Simulation summary

Formula; Space group; Theory; Mean atomic volume [Å^3/atom]; expt.
W2TeCrO12; Pm; DFT (PBE); 14; -
Hf2NbN3; Cmcm; PET-OMAD-S (machine-learned potential); 11; -
Cd8TeSe6S; F-43m; DFT (PBE); 30; -
Hg3CdS2Te2; Cmm2; Stillinger-Weber (force field); 29; -
β-SiC; -; r2SCAN meta-GGA; 10; volume = 10.35 Å³/atom (diffraction)
zinc blende CdS; -; Stillinger-Weber (force field); 25; volume = 24.81 Å³/atom (diffraction)
LaSc2BiO6; Pmm2; DFT (PBEsol); 15; -
L12 PtFe3; -; DFT (PBEsol); 12; volume = 14.49 Å³/atom (diffraction)
Sb2Se2Te; Cm; r2SCAN+D4; 29; Sb2Se2Te (R3m): volume = 28.79 Å³/atom (diffraction)
Cd3Zn3Se3TeS2; Cm; DFT (PBEsol); 25; -
AlNaK2As2; Ibam; DFT (PBE); 28; -
rock-salt SnSe; Fm-3m; WC; 27; volume = 27.27 Å³/atom (diffraction)
WN2; P63/mmc; DFT (PBE); 10; WN2 (R-3m): volume = 13.18 Å³/atom (diffraction)
PtSnSe4; C2/c; optB88-vdW; 25; -
TiHf2C3; Cmmm; DFT (PBEsol); 12; -
In2AlY; P4/mmm; PET-MAD-S 1.6 (machine-learned potential); 23; -
Ti2Li4SiGeO10; P-4m2; DFT (PBEsol); 10; -
Al5Mo; P6322; DFT (PBE); 16; volume = 15.43 Å³/atom (diffraction)
NiPdCo2; Pmmm; DFT (PBEsol); 12; -
CSi3; C2/m; GFN1-xTB (tight binding); 17; -
SnGe2S5O; P1; DFT (PBEsol); 23; -
tetragonal AgCsCl2; -; DFT (PBE); 33; AgCsCl2 (Cmcm): volume = 29.84 Å³/atom (diffraction)
Zr2CaBaO6; P4/mmm; rigid-ion Morse (force field); 14; -
Al10As2Sb5P3; Pm; DFT (PBEsol); 25; -
CrNaSe2; R-3m; DFT-LDA; 19; volume = 20.50 Å³/atom (300 K, diffraction)
LiF; Fm-3m; MACE-MPA-0 (machine-learned potential); 9; volume = 8.17 Å³/atom (diffraction)
PdCo; R-3m; MEAM (force field); 13; -
Bi4SeS5; Pm; PBE+D3(BJ); 26; -
ZrSi2-type HfGe2; -; SevenNet-0 (machine-learned potential); 18; volume = 18.03 Å³/atom (diffraction)
Fe2MnPtNi4; Pmm2; PET-OMat-S (machine-learned potential); 12; -
Te; Pm-3m; DFT (PBE); 33; Te (P3121): volume = 33.94 Å³/atom (diffraction)
calcite CaCO3; R-3c; PBE+D3; 12; volume = 12.27 Å³/atom (diffraction)